Calculated properties

[PET-OMAD-S (machine-learned potential)] C40 CrSi2, at 4.5 GPa: lowest ω_opt(Γ) (< 0 if imaginary) = 194.4 cm-1
[r²SCAN] CsCl-type FeTi, (001) in-plane biaxial strain of +2.4% (remark: doubtful): electronic density of states near the Fermi level (within about 0.2 eV) = 0.194 states/eV per atom
[SevenNet-0 (machine-learned potential)] Heusler Co2SnV: mean atomic volume = 13.7 Å³ per atom [experiment: volume 13.46 Å³/atom (diffraction)]
[DFT-LDA] CGeSi6 (space group #6): formation energy per atom = 0.21 eV/atom
[GGA-PBEsol] CdF2, 2D slab, uniaxially strained by +3.2% along a shortest lattice vector (remark: doubtful): harmonic mean of the directional hole effective masses = 2.155 m0
[GGA-PBE] CoTi (space group #187): formation energy per atom = -0.02 eV/atom [experiment: CoTi (Pm-3m): formation enthalpy -82.6 kJ/mol (298 K, direct synthesis calorimetry)]
[GGA-PBEsol] Hf4O10Zr (space group #12), at 5 GPa: d_max from Hf to its first coordination shell = 2.168 Å, relative change in volume ΔV/V0 = -1.775 %
[SevenNet-0 (machine-learned potential)] CeRu2Si2 (space group #139), -1.5% biaxial (001) strain at constant perpendicular cell length (remark: without LO-TO splitting): ω_max(Γ) = 362 cm-1
[BLYP] Ga3Sn (space group #8) (remark: without LO-TO splitting): ω_max(Γ) = 180 cm-1
[GGA-PBE] CuZnSe2 (space group Pmc21), on the lattice of CuZnS2: mean NN distance = 2.291 Å, mean Se-site bond distance (CN = 4) = 2.314 Å
[MS2] Pd2Se3Te (space group #4), (010) in-plane biaxial strain of -1.5%: electronic density of states near the Fermi level (within about 0.4 eV) = 0.551 states/eV per atom
[DFT-LDA] rock-salt SnSb (space group Fm-3m): electronic density of states near the Fermi level (within about 0.2 eV) = 0.449 states/eV per atom, ⟨vF⟩ = 13.52 10⁵ m/s, orientationally averaged unscreened plasma frequency = 8.984 eV, ρ × λ (directional average) = 8.740 10⁻¹⁶ Ω m²
[MACE-MPA-0 (machine-learned potential)] AsIn3Sb2 (space group #119), (100) in-plane biaxial strain of +1.5%: strain-induced change in total energy = 3.765 meV atom⁻¹, average in-plane stress (σxx + σyy)/2 (tensile > 0) = 1.181 GPa
[GGA-PBE] fluorite-type PtGa2 (space group Fm-3m), -0.8% biaxial strain in the (001) plane: electronic density of states near the Fermi level (within about 0.2 eV) = 0.414 states/eV per atom, ⟨vF⟩ = 9.922 10⁵ m/s, strain-induced change in total energy = 0.427 meV atom⁻¹, average in-plane stress (σxx + σyy)/2 (tensile > 0) = -0.564 GPa
[HSE] Ba2LaO6Ta (space group #225): calculated lowest direct band-gap energy E_dir = 4.988 eV
[r²SCAN] HfSe2, 2D slab, in-plane uniaxial ε = +2.4%, ⊥ shortest lattice translation: electron affinity = 4.90 eV
[GGA-PBEsol] LuO3Y (space group #164): incompressibility = 160 GPa
[Stillinger-Weber (force field)] Cd6HgTe7 (space group #160) (remark: without LO-TO splitting): ω_max(Γ) = 203 cm-1
[GGA-PBE] GeBiSbTe4, sheet, +2% biaxial strain in its plane (remark: doubtful): electron affinity = 4.49 eV
[revPBE] BrNNi2 (space group #156): electronic density of states near the Fermi level (within about 0.2 eV) = 1.033 states/eV per atom
[GGA-PBE] CoZn (space group #187), (0001) in-plane biaxial strain of +2.25%: mean atomic volume = 12.6 Å³ per atom
[vdW-DF2] Mo3S5Te, 2D slab: calculated lowest direct band-gap energy E_dir = 1.114 eV
[GGA-PBEsol] tetragonal O3PbTi, +3.6% strain along [001], no Poisson relaxation (remark: doubtful: it relaxed to a cell whose proportions differ from the given one's by over 8%): strain-induced change in total energy = 1.900 meV atom⁻¹, tension-positive uniaxial stress = 1.345 GPa
[DFT-LDA] GaAl2N3 (space group P-3m1), +2.4% biaxial strain in the (0001) plane: calculated lowest direct band-gap energy E_dir = 2.042 eV [experiment: GaAl2N3 (alloy, P63mc): band gap 4.87 eV (film, optical transmittance and reflectance)]